How well do first-principles methods describe 1T-Li2MnO2?

Volume: experiment: 9.38 Å³/atom (diffraction) | calculated: r2SCAN+U 9.16 Å³/atom; DFT (r2SCAN) 9.08 Å³/atom; vdW-DF 9.842 Å³/atom; hybrid DFT (HSE06) 9.1 Å³/atom; rigid-ion Morse (force field) 9.326 Å³/atom; DFT-PBEsol 9.103 Å³/atom; PBEsol+U 9.347 Å³/atom; MACE-MPA-0 (machine-learned potential) 9.68 Å³/atom; DFT-PBE 9.34 Å³/atom; CHGNet 0.3.0 (machine-learned potential) 9.61 Å³/atom; SevenNet-l3i5 (machine-learned potential) 9.609 Å³/atom; r2SCAN+rVV10 9 Å³/atom; DFT (LDA) 8.905 Å³/atom
Lattice constant c: experiment: 5.303 Å (diffraction) | calculated: DFT-PBEsol 5.234 Å
Lattice constant a: experiment: 3.195 Å (diffraction) | calculated: DFT-PBEsol 3.169 Å